Simulation summary

Crystal & Space group & Case & experimental value & Functional & Theoretical direct gap E_g,dir [eV] \\
\hline
TlGaSe2 & No. 140 & - & - & HSE06@PBE & 0.625 \\
Ca2Zn2S3Se(11-20) surface & No. 156 & 6.3-Å-thick slab & - & HSE06@PBE & 3.416 \\
ordered W0.5Mo0.5O3 & No. 31 & sheet, N = 2 layers & - & rVV10 & 2.251 \\
zinc-blende ZnS(1 1 0) surface & No. 216 & 15.1-Å-thick slab & bulk ZnS (zincblende, F-43m): band gap 3.8 eV (direct) & HSE06@PBE & 3.547 \\
HfZrSe4 & C2/m & - & - & rSCAN & 0.412 \\
zinc-blende ZnO(1 1 0) surface & - & 8.0-Å-thick slab & bulk ZnO (zinc blende, F-43m): band gap 3.27 eV & PBE0@PBE & 3.632 \\
NaCuCl2(11-20) surface & No. 156 & 4.1-Å-thick slab & - & PBE & 2.011 \\
NaBiS2(0 1 0) surface & No. 43 & 8.8-Å-thick slab & NaBiS2 (alloy, Fm-3m): band gap 1.4 eV (nanostructure, optical absorption) & r²SCAN & 1.470 \\